C6H4BCl3N2Se (C2/m): calculated and measured properties

Volume. In the lab it is 14.43 Å³/atom (296 K, diffraction). Calculations give 13.33 Å³/atom with PET-OMAD-S+D3(BJ) (machine-learned potential), 14 Å³/atom with r2SCAN+rVV10, 14.04 Å³/atom with rVV10, 14.23 Å³/atom with HSE06+D3(BJ), 14.18 Å³/atom with r2SCAN+D3(BJ) and 14.18 Å³/atom with r2SCAN+D3(BJ)+SOC.